Calculated properties

When cubic NbCoCuAl in F-43m, cubic is calculated with GGA-PBEsol, the G_VRH is 56.80 GPa, the Young's modulus (Voigt–Reuss–Hill average) is 155.2 GPa, the elastic stiffness c11 is 231.6 GPa, the elastic stiffness c12 is 175.0 GPa, the elastic stiffness c44 is 90.27 GPa and the Poisson's ratio ν_H in the Hill approximation is 0.367. We ran r²SCAN on rhombohedral InAl7As5P3 in R3m, rhombohedral and found that its average electron effective mass is 0.33 m_e. When A15 Ti3Ir in Pm-3n (+1.2% biaxial strain in the (001) plane) is calculated with GGA-PBEsol, the electronic density of states near the Fermi level (within about 0.2 eV) is 1.313 states/eV per atom, the E_strain is 0.934 meV per atom and the average in-plane normal stress (+ tensile, − compressive) is 1.121 GPa. We ran GGA-PBEsol on tetragonal Mg2HgZnS4 in P-4m2, tetragonal (remark: doubtful: two programs disagree under PBEsol) and found that its average lattice thermal conductivity at 300 K is 3.141 W/m·K, its lattice contribution to the thermal conductivity normal to the c axis at 300 K is 4.169 W/m·K, its c-axis κ_lat at 300 K is 1.084 W/m·K and its average κ_L at 300 K (isotopically pure) is 3.231 W/m·K. We ran HSE on tetragonal Ti2W in I4/mmm, tetragonal (remark: without LO-TO splitting) and found that its maximum zone-center phonon frequency (no LO-TO splitting) is 281 cm^-1. We ran PET-OMAD-S (machine-learned potential) on rhombohedral ordered BaS0.5Se0.5 in R3m, rhombohedral and found that its V/N is 33 A^3/atom. When tetragonal WFe3Si2 in P4/mmm, tetragonal (+1.5% uniaxial strain along [100]) is calculated with HSE12, the electronic density of states near the Fermi level (within about 0.2 eV) is 0.240 states/eV per atom, the E_strain is 3.273 meV per atom and the σ_uniaxial (tensile > 0) is 6.976 GPa. We ran GGA-PBEsol on elemental silicon-III (at 8 GPa) and found that its longitudinal wave speed c_L in a polycrystal is 8.604 km s⁻¹, its polycrystalline transverse sound velocity is 4.718 km s⁻¹ and its θ_D from the mean sound velocity is 613.2 K. Measurements on Si (Fd-3m) at ambient pressure find a transverse speed of sound of 5.32 km/s (298 K, quasi-isotropic). Measurements on Si (Ia-3) at ambient pressure find a Debye temperature of 517 K (polycrystal, calorimetric, low-temperature heat capacity). Measurements on Si (cubic, Fd-3m) at ambient pressure find a longitudinal speed of sound of 8.98 km/s (0 K). When SnPb3S3Se in Pmmm is calculated with GGA-PBEsol, the ΔE_f is -0.5 eV/atom. We ran GGA-PBEsol on orthorhombic ScGaAl2N4 in Cmmm, orthorhombic (+1% biaxial strain in the (100) plane) and found that its V/N is 10 A^3/atom. When tetragonal NaInSe2 in I-42d, tetragonal (on the lattice of NaGaSe2) is calculated with GGA-PBEsol, the mean distance to the closest neighbouring atom is 2.584 Å and the mean In-site bond distance (CN = 4) is 2.534 Å. We ran HSE on Ba2La2O2SeS2 in C2/m and found that its calculated electronic band gap is 3.1 eV.